Calculated properties

When LuCd$_{4}$O$_{10}$B$_{3}$ [#8] (r2SCAN-optimized structure) is calculated with r²SCANh, the calculated smallest valence-to-conduction band separation at the same k-point is 3.63 eV.
We ran optB88-vdW on TbScO3 [Pnma] (remark: 4f levels left out) and found that its calculated smallest valence-to-conduction band separation at the same k-point is 4.49 eV. As measured, TbScO3 (Pnma) has a band gap of 5.61 eV (film, ellipsometry).
We ran vdW-DF3-opt2 on monoclinic chlorate of potash [#11] and found that its calculated smallest valence-to-conduction band separation at the same k-point is 5.30 eV. When it is measured, the band gap is 8.0 eV (reflection and photoemission yield spectra).
We ran PBE0 on orthorhombic barium bromide [#62] (structure from r2SCAN with the rVV10 vdW correction) and found that its calculated smallest valence-to-conduction band separation at the same k-point is 6.06 eV.
When YLF (yttrium lithium fluoride) (r2SCAN-optimized structure) is calculated with LC-ωPBE, the calculated smallest valence-to-conduction band separation at the same k-point is 16.03 eV. Experimentally, LiYF4 (I41/a) has a band gap of 10.0 eV (scheelite).
We ran PBE0 on Sm2O3 [C2/m] (on the r2SCAN structure) (remark: 4f levels left out) and found that its calculated smallest valence-to-conduction band separation at the same k-point is 6.16 eV. In the lab, Sm2O3 (B-form, C2/m) shows an optical gap of 5.04 eV (film, 298 K, UV absorption edge).
When B1 lanthanum phosphide is calculated with hybrid DFT (HSE06), the calculated smallest valence-to-conduction band separation at the same k-point is 0.50 eV.
When beta-yttrium trifluoride is calculated with B3LYP, the calculated smallest valence-to-conduction band separation at the same k-point is 10.11 eV.
We ran r²SCAN+D4 on pyrochlore Y2Ti2O7 [Fd-3m] and found that its calculated smallest valence-to-conduction band separation at the same k-point is 3.32 eV.
We ran SCAN on Mn$_{4}$Be$_{3}$Si$_{3}$O$_{12}$S [#218] and found that its calculated smallest valence-to-conduction band separation at the same k-point is 3.39 eV.
When orthorhombic gadolinium orthoferrite is calculated with BEEF-vdW, the calculated smallest valence-to-conduction band separation at the same k-point is 0.86 eV. Experiment gives it a band gap of 2.21 eV (powder, UV-vis absorption).
We ran vdW-DF-cx on chalcocyanite (copper(II) sulfate) and found that its calculated smallest valence-to-conduction band separation at the same k-point is 0.51 eV.
We ran PBE0 on orthorhombic zinc silicon nitride [#33] (r2SCAN-optimized structure) and found that its calculated smallest valence-to-conduction band separation at the same k-point is 5.90 eV.
When inverse spinel iron orthotitanate [#74] is calculated with hybrid DFT (HSE06), the calculated smallest valence-to-conduction band separation at the same k-point is 1.44 eV. As measured, Fe2TiO4 (Fd-3m) has a band gap of 2.12 eV.
When hexagonal indium(III) nitride is calculated with B3LYP, the calculated smallest valence-to-conduction band separation at the same k-point is 0.87 eV. In the lab, it shows a band gap of 0.7 eV (wurtzite, 298 K, approximate).
When BiCsGeS$_{4}$ [#14] is calculated with r²SCAN0, the calculated smallest valence-to-conduction band separation at the same k-point is 3.89 eV.
When beta-silver(I) iodide [#186] is calculated with B3LYP, the calculated smallest valence-to-conduction band separation at the same k-point is 2.77 eV. In the lab, it shows a band gap of 2.8 eV.
We ran DFT-PBEsol on antifluorite lithium sulphide [#225] and found that its calculated smallest valence-to-conduction band separation at the same k-point is 4.21 eV.
We ran G0W0 from PBE on CsSmCdSe3 [Cmcm] (on the r2SCAN+rVV10 structure) (remark: 4f levels left out) and found that its calculated smallest valence-to-conduction band separation at the same k-point is 3.34 eV. In the lab, it shows a band gap of 2.47 eV (single crystal, (010) face).
When BiCdO2Cl [P21/m] (on the r2SCAN+rVV10 structure) is calculated with G0W0 from r²SCAN, the calculated smallest valence-to-conduction band separation at the same k-point is 4.73 eV.
When 2H-molybdenum diselenide is calculated with PBE+U, the calculated smallest valence-to-conduction band separation at the same k-point is 1.19 eV. As measured, it has a smallest direct gap of 1.69 eV (2H, single crystal, 77 K, A exciton series limit, E perpendicular to c, exciton absorption series).
When brunogeierite (iron orthogermanate) is calculated with HSEsol, the calculated smallest valence-to-conduction band separation at the same k-point is 2.05 eV. Experiment gives it an optical gap of 2.3 eV (spinel, single crystal, approximate, optical absorption edge).
When wittichenite (Cu$_{3}$BiS$_{3}$) (r2SCAN-optimized structure) is calculated with an optimally tuned hybrid with spin-orbit coupling, the calculated smallest valence-to-conduction band separation at the same k-point is 1.50 eV. Measurements on Cu3BiS3 (P212121) find a smallest direct gap of 1.18 eV (film, 80 K, optical absorption onset).
We ran vdW-DF-cx on sapphire (aluminum oxide) and found that its calculated smallest valence-to-conduction band separation at the same k-point is 6.13 eV. Experimentally, it has a band gap of 9.25 eV (sapphire).
We ran B3LYP on spinel germanium(IV) nitride (r2SCAN-optimized structure) and found that its calculated smallest valence-to-conduction band separation at the same k-point is 3.91 eV.
We ran HSE06+D3 on TaCl$_{4}$ (tantalum tetrachloride) [#12] and found that its calculated smallest valence-to-conduction band separation at the same k-point is 2.16 eV.
When Hg$_{3}$AsS$_{4}$Br [#186] (r2SCAN-optimized structure) is calculated with G0W0 from PBE, the calculated smallest valence-to-conduction band separation at the same k-point is 2.69 eV.
When Bi2ZnB2O7 [Pba2] is calculated with r²SCANh, the calculated smallest valence-to-conduction band separation at the same k-point is 3.88 eV.
We ran r²SCAN+rVV10 on rock-salt strontium telluride and found that its calculated smallest valence-to-conduction band separation at the same k-point is 2.83 eV. In the lab, it shows a smallest direct gap of 3.6 eV (optical spectroscopy).
When monoclinic TlAsSe2 [P2_1/c] is calculated with HSE06, corrected for spin-orbit coupling (remark: it relaxed far from the starting structure), the calculated smallest valence-to-conduction band separation at the same k-point is 1.75 eV.
We ran HSE06+D3 on chalcopyrite silver indium telluride and found that its calculated smallest valence-to-conduction band separation at the same k-point is 1.12 eV. In the lab, AgInTe2 (I-42d) shows a smallest direct gap of 1.12 eV (300 K, absorption).
We ran r²SCAN+U on ZnMn$_{2}$O$_{4}$ (zinc manganite) [#141] and found that its calculated smallest valence-to-conduction band separation at the same k-point is 1.56 eV. Measurements on it find a band gap of 1.7 eV (spinel, p-type).